formula	symmetry	case	experimental value	theory	remark	volume per atom [Å^3/atom]
cubic perovskite CsCdF3	Pm-3m	-	-	DFT-PBEsol	-	18.1
Bi1 Fe1 O6 Pb1 Sr1	#216	pressure: 9 GPa	-	CHGNet 0.3.0 (machine-learned potential)	not the ground state	13.2
RuPt2NiGe4	Pm	-1.5% uniaxial strain along [010]	-	DFT-PBEsol	-	15.1
CdZnTe2 (cadmium zinc telluride)	#156	uniaxial [11-20] strain of +1.5%	-	DFT-PBEsol	-	30.9
Ag2PbGeTe4	Ama2	-	-	DFT (r2SCAN)	-	31.7
rock salt NaH	-	-	volume 14.53 Å³/atom (diffraction)	RPBE	-	14.9
TiV2NbO8 (titanium vanadium niobium oxide)	#6	-	-	PET-OMat-S (machine-learned potential)	-	17.9
Sc2GeSb2Se7	P-3m1	+0.75% biaxial strain in the (0001) plane	-	rev-vdW-DF2	-	25.5